Computed values

Compound  Space group  Case  lab value  Functional  Result
N2TaW  Pmm2  (010)-plane biaxial strain: +1%  -  r2SCAN  electronic DOS in a window of about ±0.2 eV centered on the Fermi energy 0.386 states/eV per atom; Fermi-surface average of vF 5.120 10⁵ m/s; ΔE vs. the undeformed cell 5.352 meV atom⁻¹; average in-plane stress (σxx + σyy)/2 (tensile > 0) 8.231 GPa
Ge4Si2Ta3  C2  -  -  optB86b-vdW  electronic DOS in a window of about ±0.2 eV centered on the Fermi energy 0.385 states/eV per atom
BaO6SnSrTi  P4mm  -  -  revPBE  theoretical lowest direct bandgap 2.282 eV
cadmium selenide  F-43m  in the CdS lattice  unstrained CdSe (wurtzite, P63mc): bulk modulus = 53 GPa  LDA  B0 103 GPa